TiWGe2Si2 (space group C2) by DFT-PBE => density of states within about 0.2 eV of the Fermi level 0.411 states/eV per atom
wurtzite BeTe, Bi_Te, 1 in 18 by DFT-PBEsol => substitution energy 2.29 eV
Tl₂InGaSe₄ (space group I4̄2m) by MACE-MPA-0 (machine-learned potential) => energy of formation -0.56 eV per atom
Pb₃Ge₂Si (space group P3m1), neutral Ge_Pb (next to 1 Ge and 3 Si), 24-atom cell, from the pure elements by PET-OMAD-S (machine-learned potential) => defect formation energy -0.33 eV
beta-Ge₃N₄ by DFT-PBEsol => volume 12.4 Å³ per atom
TiCoSi₄(010) surface (space group Amm2), 6.9 Å film by DFT (LDA) => work function 4.75 eV
SnTe (space group R3̄m), ultrathin sheet, 1 layer by HSEsol => calculated smallest direct gap 1.146 eV [experiment: SnTe (ferroelectric distorted rock salt, 1 unit cell thick, Fm-3m): band gap 1.5 eV (few layers, film, 0.63 nm, (001) face, 4.7 K, scanning tunneling spectroscopy)]
Sn₂SiGeO₈ (space group Cmmm) by MACE-MPA-0 (machine-learned potential) => energy of formation -1.97 eV per atom
E-phase TiNiSi by SevenNet-0 (machine-learned potential) => energy of formation -0.88 eV per atom
monoclinic Cu₂GeS₃ (space group Cc) by HSEsol => calculated band gap 1.21 eV [experiment: band gap 1.59 eV (exciton photoluminescence)]
CsYCdN₂ (space group P222) by DFT-PBE (remark: doubtful: it includes the strain energy of another functional's geometry) => energy of formation -0.21 eV per atom
ZrF₂, ultrathin sheet by DFT-PBEsol => highest zone-centre vibration of the computed cell 520.8 cm⁻¹
GeSiO₄ (space group I4̄), Sb_Ge, 1 in 5 by BLYP+D3(BJ) (remark: doubtful: it includes the strain energy of another functional's geometry) => substitution energy 2.51 eV
In₂AsSb (space group R3m), neutral As_Sb (site 2 of 2), 32-atom cell by DFT-PBEsol => mean outward shift of the defect site's first shell of neighbours -0.121 Å, largest shift of a host atom 0.131 Å
Ti₃MoN₂ (space group Imm2) by DFT-r2SCAN => lattice constant a 4.171 Å, lattice constant b 4.175 Å, lattice constant c 8.593 Å, density 5.939 g/cm³, mean distance to the nearest neighbour 2.026 Å, shortest distance between two atoms 1.983 Å
zinc-blende GaN by PBEsol+D3(BJ)-ATM => static permittivity 10.3 [experiment: static permittivity 9.3 (zincblende)]